1. CdFeO2 [P4/mmm, no. 123], under an applied pressure of 4.5 GPa: PBEsol cell length a 3.821 Å, volumetric mass density 7.503 g/cc, ⟨dNN⟩ 2.043 Å, shortest bond length from Fe to its first coordination sphere 1.911 Å, longest Fe bond length in the first coordination shell 1.911 Å, ΔV/V -3.184 %
2. Al2ClGa2La3 [Cm, no. 8], uniaxial strain ε = +0.8% along [010]: PBEsol cell length a 11.30 Å, cell length b 11.64 Å, c-axis lattice parameter 8.057 Å, volumetric mass density 5.665 g/cc, ⟨dNN⟩ 2.777 Å, shortest bond length from Cl to its first coordination sphere 2.824 Å
3. Ag2CoLi4O4 [P42/nmc, no. 137]: PBE+U cell length a 7.036 Å, c-axis lattice parameter 5.459 Å
4. tetragonal AgI [P4/nmm], -1.5% biaxial strain in the (001) plane: PBE+D3(BJ) cell length a 4.325 Å, c-axis lattice parameter 6.399 Å, volumetric mass density 6.513 g/cc, ⟨dNN⟩ 2.894 Å, shortest bond length from I to its first coordination sphere 2.894 Å, longest I bond length in the first coordination shell 2.894 Å [measured: unstrained AgI (iodargyrite, P63mc): density = 5.5 g/cm³]
5. TmNi2B2C (thulium nickel borocarbide) [I4/mmm, no. 139]: PBE cell length a 3.534 Å, c-axis lattice parameter 10.38 Å, volumetric mass density 8.197 g/cc, ⟨dNN⟩ 1.855 Å, shortest bond length from Ni to its first coordination sphere 2.087 Å, longest Ni bond length in the first coordination shell 2.087 Å [measured: a = 3.49, c = 10.628 Å (5 K, 11B-enriched, neutron powder diffraction)]
6. Al4AsP3 [P-43m, no. 215], biaxial ε∥ = -0.75%, (111) plane: PBEsol cell length a 5.507 Å, volumetric mass density 2.742 g/cc, ⟨dNN⟩ 2.376 Å, shortest bond length from As to its first coordination sphere 2.424 Å, longest As bond length in the first coordination shell 2.433 Å, strain perpendicular to the (111) plane 0.430 %
7. rammelsbergite (nickel diarsenide), biaxial ε∥ = +0.8%, (001) plane: r²SCAN cell length a 4.786 Å, cell length b 5.815 Å, c-axis lattice parameter 3.531 Å, volumetric mass density 7.046 g/cc, ⟨dNN⟩ 2.361 Å, shortest bond length from As to its first coordination sphere 2.361 Å [measured: NiAs2 (Pnnm): a = 4.758, b = 5.795, c = 3.544 Å (diffraction, on the paper's own axes); unstrained NiAs2 (rammelsbergite, Pnnm): density = 6.97 g/cm³ (specific gravity of mineral)]
8. B4Ir5 [P63/mmc, no. 194], biaxial ε∥ = +1%, (0001) plane: PBEsol cell length a 3.544 Å, c-axis lattice parameter 18.31 Å, volumetric mass density 16.75 g/cc, ⟨dNN⟩ 2.142 Å, shortest bond length from B to its first coordination sphere 2.055 Å, longest B bond length in the first coordination shell 2.429 Å
9. Ge3O12Pb3W [R3, no. 146], biaxial ε∥ = -2%, (0001) plane: PBEsol cell length a 11.18 Å, c-axis lattice parameter 8.784 Å, volumetric mass density 6.369 g/cc, ⟨dNN⟩ 1.855 Å, shortest bond length from Pb to its first coordination sphere 2.352 Å, longest Pb bond length in the first coordination shell 2.445 Å
10. Dy5Ni2Sb [I4/mcm, no. 140]: PBE cell length a 7.642 Å, c-axis lattice parameter 13.29 Å
11. kagome LuMn6Sn6 [P6/mmm, no. 191], magnetic moments reversed on every other (0001) plane: PBE cell length a 5.469 Å, c-axis lattice parameter 8.961 Å, volumetric mass density 8.705 g/cc, ⟨dNN⟩ 2.767 Å [measured: LuMn6Sn6 (P6/mmm): a = 5.508, c = 8.989 Å (powder X-ray diffraction)]
12. Ge2STe [Cm, no. 8], under an applied pressure of 8 GPa: r²SCAN cell length a 6.912 Å, cell length b 3.891 Å, c-axis lattice parameter 12.72 Å, volumetric mass density 6.040 g/cc, ⟨dNN⟩ 2.562 Å, shortest bond length from S to its first coordination sphere 2.433 Å
13. ScSbSeTe2 [P21/m], -3% biaxial strain in the (001) plane: r2SCAN+D3(BJ) cell length a 7.163 Å, cell length b 3.929 Å, c-axis lattice parameter 10.70 Å, volumetric mass density 5.697 g/cc, ⟨dNN⟩ 2.756 Å, shortest bond length from Sc to its first coordination sphere 2.667 Å
14. Pb2ZrTiO6 (PZT 50/50) [P4mm, no. 99]: PBEsol cell length a 5.634 Å, c-axis lattice parameter 4.265 Å, volumetric mass density 7.968 g/cc, ⟨dNN⟩ 2.038 Å
15. CrO8RbSe2 [P-3m1, no. 164]: PBE+U cell length a 5.442 Å, c-axis lattice parameter 8.348 Å
16. Al3C5Zr3 [P63/mmc, no. 194]: PBE cell length a 3.356 Å, c-axis lattice parameter 27.69 Å, volumetric mass density 5.098 g/cc, ⟨dNN⟩ 2.150 Å, shortest bond length from C to its first coordination sphere 1.938 Å, longest C bond length in the first coordination shell 2.381 Å [measured: a = 3.347, c = 27.642 Å (powder, X-ray diffraction), density = 5.02 g/cm³ (ceramic)]
17. AsGa2Sb [P3m1, no. 156]: PBEsol cell length a 4.154 Å, c-axis lattice parameter 20.55 Å, volumetric mass density 5.451 g/cc, ⟨dNN⟩ 2.515 Å
18. BaNi2P2 [I4/mmm], +2% biaxial strain in the (001) plane: PBE cell length a 4.033 Å, c-axis lattice parameter 11.71 Å, volumetric mass density 5.523 g/cc, ⟨dNN⟩ 2.498 Å, shortest bond length from Ba to its first coordination sphere 3.422 Å, strain perpendicular to the (001) plane -2.135 % [measured: unstrained BaNi2P2 (I4/mmm): a = 3.947, c = 11.82 Å]
19. o-phosphorus(V) oxide: PBEsol cell length a 8.134 Å, cell length b 16.43 Å, c-axis lattice parameter 5.396 Å, volumetric mass density 2.615 g/cc, ⟨dNN⟩ 1.512 Å [measured: a = 8.115, b = 16.314, c = 5.265 Å (diffraction, on the paper's own axes), density = 2.72 g/cm³ (O-form, orthorhombic)]
20. BeCaCoGe2 [P4/nmm, no. 129]: PBE cell length a 4.040 Å, c-axis lattice parameter 9.841 Å
21. CoGe2LiO6 [C2/c, no. 15]: PBE+U cell length a 10.30 Å, cell length b 8.445 Å, c-axis lattice parameter 5.628 Å, cell angle beta (conventional cell) 110.3 °
22. TaWCN [R3m], +3% uniaxial strain along [0001]: PBEsol cell length a 3.093 Å, c-axis lattice parameter 15.67 Å, volumetric mass density 15.00 g/cc, ⟨dNN⟩ 2.135 Å, shortest bond length from C to its first coordination sphere 2.075 Å, longest C bond length in the first coordination shell 2.178 Å
23. InS (indium monosulfide) [Pnnm, no. 58], Pnnm starting model: r²SCAN (remark: doubtful) cell length a 4.715 Å [measured: a = 4.443, b = 10.642, c = 3.94 Å (diffraction, on the paper's own axes)]
24. SnS [Pnma], -2.4% biaxial strain in the (010) plane: PBEsol cell length a 10.87 Å, cell length b 4.053 Å, c-axis lattice parameter 4.127 Å, volumetric mass density 5.507 g/cc, ⟨dNN⟩ 2.606 Å, shortest bond length from Sn to its first coordination sphere 2.606 Å [measured: SnS (Pnma): a = 11.2, b = 3.987, c = 4.334 Å (diffraction, on the paper's own axes); unstrained SnS (orthorhombic, Pnma): density = 5.22 g/cm³ (298 K)]